Simulation summary

B2 CsBr, -0.8% biaxial strain parallel to (110) by evGW0@r2SCAN => calculated smallest direct gap 7.320 eV; vs measured: unstrained CsBr (Pm-3m): band gap = 7.3 eV